First-principles data

| formula | symmetry | case | functional | remark | result | measured |
|---|---|---|---|---|---|---|
| ordered NaTa0.5Nb0.5O3 | No. 146 | - | DFT (PBEsol) | doubtful | hole mass (harmonic mean over directions) 4.726 m_e | - |
| ScNiAl | No. 38 | - | DFT (PBE) | - | net moment 0.00 μB per atom | - |
| ordered Ga0.5Al0.5N | No. 156 | - | hybrid DFT (HSE06) | - | calculated smallest direct gap 4.130 eV | - |
| YScGaN3 | No. 156 | +2% uniaxial strain along [11-20], other dimensions held | hybrid DFT (HSE06) | - | calculated band gap 1.83 eV | - |
| ordered InTe0.25Se0.25S0.5 | No. 156 | - | PBE+D3(BJ) | - | bulk modulus 28 GPa | - |
| Mo6PbSe4S4 | No. 2 | +1% biaxial strain in the (001) plane | GFN1-xTB (tight binding) | - | volume 21.2 Å³ per atom | - |
| K2TaAsO6 | No. 225 | - | PET-OMAD-S (machine-learned potential) | - | volume 11.5 Å³ per atom | - |
| Ru2NiAl3 | Pmmm | +2.25% uniaxial strain along [100], other dimensions held | DFT (PBE) | - | mean distance to the nearest neighbour 2.558 Å; shortest distance from Ru to its first shell of neighbours 2.519 Å; longest distance from Ru to its first shell of neighbours 3.101 Å | - |
| TaW5N6 | No. 12 | - | DFT (r2SCAN) | - | density of states within about 0.4 eV of the Fermi level 0.362 states/eV per atom | - |
| 8H-ZnS | P63mc | +3% uniaxial strain along [0001] | DFT (PBE) | - | calculated smallest direct gap 1.866 eV | unstrained ZnS (8H, P63mc): band gap 3.83 eV |
| Nb3VO8 | No. 65 | - | DFT (r2SCAN) | - | energy of formation -2.86 eV per atom | - |
| SnSi2 | No. 119 | - | GW (G₀W₀@PBE) | - | calculated band gap 0.69 eV | - |
| NbV | No. 65 | +2.25% shear strain between [100] and [001] | DFT-LDA | - | density of states within about 0.2 eV of the Fermi level 1.588 states/eV per atom; mean Fermi velocity 4.040 10⁵ m/s | - |
| SbBN2 | Cm | - | rVV10 | - | energy of formation 0.00 eV per atom | - |
| ordered MgSn0.5Ge0.5O3 | No. 146 | - | PET-OMat-S (machine-learned potential) | - | shear modulus (Hill average) 80.92 GPa; Young's modulus (Hill average) 205.2 GPa; elastic constant C11 297.6 GPa; elastic constant C12 118.5 GPa; elastic constant C13 71.61 GPa; elastic constant C33 231.2 GPa | - |
| HfSi3O8 | P2 | - | DFT (PBE) | - | lowest optical phonon at the zone centre (negative if imaginary) 127.8 cm⁻¹; mean electronic relative permittivity 4.032; long-wavelength refractive index (mean over directions) 2.008 | - |
| Ti4Nb2CN | No. 164 | - | DFT-LDA | - | density of states within about 0.2 eV of the Fermi level 0.938 states/eV per atom | - |
| ordered WSe1.75Te0.25 | No. 156 | -3% biaxial strain in the (0001) plane | PBE+D3(BJ) | - | hole mass (harmonic mean over directions) 0.831 m_e; energy relative to the unstrained cell 27.75 meV/atom; mean in-plane stress, positive in tension -7.610 GPa | - |
| Ga5AlN6 | No. 8 | -0.8% biaxial strain in the (001) plane | DFT (PBEsol) | - | longest distance from Al to its first shell of neighbours 1.898 Å; strain normal to the (001) plane 0.603 % | - |
| ordered Ta0.5Nb0.5P | No. 44 | +2.4% biaxial strain in the (010) plane | DFT (PBE) | without LO-TO splitting | top optical phonon 378 cm⁻¹ | - |
| Mn2SeSO8 | Amm2 | -1% biaxial strain in the (001) plane | DFT (r2SCAN) | - | volume 12.4 Å³ per atom | - |
| Cd2SiMoO7 | No. 8 | - | MACE-MPA-0 (machine-learned potential) | - | lowest optical phonon at the zone centre (negative if imaginary) 62.30 cm⁻¹ | - |
| Si2GeO6 | No. 21 | at 7.5 GPa | DFT (PBEsol) | - | lattice constant a 5.052 Å; lattice constant b 8.708 Å; lattice constant c 5.637 Å; density 3.011 g/cm³; mean distance to the nearest neighbour 1.612 Å; shortest distance from O to its first shell of neighbours 1.594 Å | - |
| Cu2PbO2 | No. 15 | - | PW91 | - | calculated band gap 0.56 eV | band gap 1.7 eV (powder, optical measurement) |